First-principles data

When a neutral N-site vacancy (V_{N}) (site 3 of 4) in YScIn₂N₄ (#25) (supercell size: 32 atoms) is calculated with LDA, the calculated widest gap near the Fermi level is 1.016 eV and the calculated gap between filled and empty levels is 0.000 eV.
When the (110) surface of NbNO (I41md) (7.0 Å film) is calculated with PBE, the mean distance to the nearest neighbour is 1.883 Å, the distance between the film's outermost nuclei is 5.865 Å and the shortest distance between two atoms is 1.853 Å.
We ran r2SCAN+D3(BJ) on a nanosheet of Bi₃SbS₂TeSe₃ (#8) (2-layer) and found that its cleavage energy is 0.34 J/m2.
When anti-rutile Ti₂N is calculated with PET-OMAD-S (machine-learned potential), the volume is 12.0 Å³/atom. In experiments on it, the volume is 12.37 Å³/atom (diffraction).